Task: estimate the HSE06@PBE result for tetragonal BaAg₂O₂ (space group I4₁/amd).
Answer: computed bandgap energy 3.1 eV

Q: What does PBE0@PBE give for a (100)-oriented surface of monoclinic Sr₂MgB₂O₆ (space group C2/m) (7.9 Å thick)?
A: The computed bandgap energy is 5.5 eV.
Measurements on bulk Sr2MgB2O6 (C2/m) find an optical gap of 7.21 eV (single crystal, UV cut-off edge in transmission).

Q: What does BLYP give for a (110)-oriented surface of fcc elemental tin (6.8 Å thick)?
A: The computed bandgap energy is 0.0 eV.
As measured, bulk Sn (α, Fd-3m) has a band gap of 0.0 eV (300 K).

Q: What does PBEsol+U give for the (100) surface of HfTiO4 (space group Pmn21) (5.8 Å film)?
A: The computed bandgap energy is 4.4 eV.
In experiments on HfTiO4 (orthorhombic, Pbcn), the optical gap is 3.42 eV (film, as deposited, indirect allowed transition, XPS Hf:Ti 0.48:0.52, optical absorption).